Calculated properties

rhombohedral S (space group R-3), at 4 GPa | rev-vdW-DF2 | cell volume per atom: 19.1 Å^3/atom; vs experiment: S (R-3) at ambient pressure: volume 23.56 Å³/atom (183 K, diffraction)
PtSbS (space group P213, cubic), pressurized to 6 GPa | LAK | computed band gap E_g: 0.00 eV; vs experiment: PtSbS (P213) at ambient pressure: band gap 0 eV (a metal, no gap)
PdAu5Cu4 (space group Cmmm) | PET-OMat-S (machine-learned potential) | formation energy per atom: -0.09 eV per atom
Co-Ga compound Co4Ga (space group I4/m, tetragonal), ferromagnetic (001) planes stacked antiferromagnetically | r²SCAN (remark: doubtful: it relaxed to a cell whose proportions differ from the given one's by over 8%) | cell volume per atom: 11.5 Å^3/atom
Ni5GaP (space group P4/mmm), +1% biaxial strain in the (100) plane | r²SCAN | c-axis lattice parameter: 6.222 Å | theoretical density: 8.226 g/cc | avg. NN distance r_NN: 2.304 Å | distance from nickel to the closest atom in its first coordination shell: 2.208 Å | maximum distance from Ni to its first-shell neighbors: 2.549 Å | out-of-plane strain ε_⊥ for the (100) orientation: -0.971 %
Sr2Ta2O7 (strontium tantalum oxide) (space group Cmc21, orthorhombic), ε_biax = +2% in the (001) plane | GGA-PBEsol | computed band gap E_g: 2.77 eV; vs experiment: unstrained Sr2Ta2O7 (Cmcm): band gap 4.6 eV (powder)
Ni-Ag-Cu-Al compound Ni2AgCu2Al5 (space group C2/m, monoclinic) | SevenNet-0 (machine-learned potential) | minimum optical phonon frequency ω_min at the Γ point (imaginary modes negative): 57.39 cm^-1
Ag4WO5 (space group I4/m), +1% biaxial strain in the (001) plane | r²SCAN | out-of-plane strain ε_⊥ for the (001) orientation: -0.400 %
Au-Ag-In compound Au7Ag2In2 (space group C2/m, monoclinic), +1% uniaxial deformation along [001] | r²SCAN | cell volume per atom: 19.3 Å^3/atom
double perovskite SmNaCs2Cl6, pressurized to 6 GPa | PBEsol+SOC (remark: doubtful: so small a gap may close between the k-points) | computed band gap E_g: 0.08 eV; vs experiment: SmNaCs2Cl6 (Fm-3m): optical gap 4.71 eV (nanostructure, UV-vis absorption)
Y-Ga compound YGa4 (space group P21/m, monoclinic) | PET-OMat-S (machine-learned potential) | minimum optical phonon frequency ω_min at the Γ point (imaginary modes negative): -28.49 cm^-1
Sc-Pt-Au compound Sc3PtAu2 (space group P4/mmm, tetragonal) | HSE (remark: without LO-TO splitting) | highest Γ-point phonon frequency: 285 cm^-1
ZnV2O4 (space group I41/amd), +2% biaxial strain in the (100) plane | MACE-MPA-0 (machine-learned potential) | strain energy E_s: 6.479 meV per atom | mean biaxial stress (tension positive): 4.556 GPa
K2ZrTaN6 (potassium zirconium tantalum nitride) (space group P4/mmm, tetragonal), P4/mmm ordering, 67% unlike pairs | HSEsol | computed band gap E_g: 0.00 eV
Ta2W3Ge (tantalum tungsten germanide) (space group Cmmm, orthorhombic) | PET-OMAD-S (machine-learned potential) | cell volume per atom: 16.0 Å^3/atom
Lu-Rh-In compound LuRhIn5 (space group P4/mmm, tetragonal) | MACE-MPA-0 (machine-learned potential) | elastic tensor component C44: 36.12 GPa | Poisson's ratio (Voigt–Reuss–Hill average): 0.294 | v_L (polycrystal): 3.633 km s⁻¹ | v_t (polycrystal): 1.964 km s⁻¹ | Debye temperature from elastic constants: 229.3 K
SnHfMoS6 (space group P3m1) | rev-vdW-DF2 | electronic DOS in a window of about ±0.2 eV centered on the Fermi energy: 0.216 states/eV per atom
SrSnTi2O6 (strontium tin titanium oxide) (space group R3, rhombohedral), constrained to the SrSnHf2O6 lattice | GGA-PBEsol (remark: doubtful) | average electron effective mass: 4.58 mₑ
Mn3AlB4 (manganese aluminum boride) (space group Pmmm, orthorhombic) | SevenNet-l3i5 (machine-learned potential) (remark: doubtful: it relaxed to a cell whose proportions differ from the given one's by over 8%) | cell volume per atom: 8.6 Å^3/atom
YCuW2O8 (yttrium copper tungsten oxide) (space group P-1, triclinic) | GW (G0W0 from r2SCAN) | computed smallest direct gap: 2.720 eV
Co5Al4 (space group I4/mmm), -1.5% biaxial strain in the (001) plane | GGA-PBEsol | a-axis length: 7.477 Å | c-axis lattice parameter: 3.735 Å | theoretical density: 6.403 g/cc | avg. NN distance r_NN: 2.360 Å | distance from aluminum to the closest atom in its first coordination shell: 2.276 Å | maximum distance from Al to its first-shell neighbors: 2.517 Å
MnSe (space group P63/mmc) | DFT-LDA | maximum local spin moment: 3.614 Bohr magnetons
CaYSe2 (calcium yttrium selenide) (space group R-3m, rhombohedral) | r²SCAN | electronic DOS in a window of about ±0.2 eV centered on the Fermi energy: 0.367 states/eV per atom | avg. Fermi velocity v_F: 6.367 10⁵ m/s
YNiO2 (space group P4/mmm), on the lattice of LaNiO2 | DFT-LDA (remark: doubtful) | maximum local spin moment: 0.000 Bohr magnetons